DFT results

Crystal, Space group, Case, Functional, Result, experimental value
tetragonal NbIr, P4/mmm, (100) plane strained biaxially by -0.8%, r²SCAN, unit cell dimension c 3.844 angstrom; ρ 15.07 g/cm³; average nearest-neighbour interatomic distance 2.789 angstrom; smallest first-neighbour distance of niobium 2.789 angstrom; distance from niobium to the furthest atom in its first coordination sphere 2.879 angstrom; lattice strain perpendicular to the (100) planes 0.669 %, "unstrained NbIr (L1_0, P4/mmm): density = 15.2 g/cm³; unstrained NbIr (P4/mmm): a = 2.848, c = 3.859 Å (diffraction)"
triclinic Cu₂HgSiS₂TeSe, P1, -, r2SCANh, theoretical bandgap energy 1.05 eV, -
orthorhombic BaBF₅, Pmn2₁, -, SevenNet-0 (machine-learned potential), incompressibility 43 GPa, -
tetragonal Mg₂AuAlTe₄, I4̄2m, -, MACE-MPA-0 (machine-learned potential), incompressibility 41 GPa, -
trigonal NaLiZnTe₂, P3m1, (0001) plane strained biaxially by +3%, HSE06, lattice strain perpendicular to the (0001) planes -2.006 %, -
orthorhombic Cu₂ZnSnS₄, Pmn2₁, "+2.4% (010) biaxial strain, out-of-plane dimension fixed", r²SCAN, total energy per atom referenced to zero strain 11.85 meV per atom; mean biaxial stress (tension positive) 3.874 GPa, -
rhombohedral Ti₂Co₃Ag₂, R3m, -, SevenNet-l3i5 (machine-learned potential), VRH shear modulus G 26.93 GPa; isotropic Young's modulus in the Voigt–Reuss–Hill (VRH) scheme 74.75 GPa; elastic stiffness coefficient c11 149.3 GPa; elastic stiffness coefficient c12 81.93 GPa; elastic stiffness coefficient c13 85.34 GPa; elastic stiffness coefficient c33 211.6 GPa, -
CsGeO, I4/mmm, -, r²SCAN, cell volume per atom 31.5 A^3/atom, -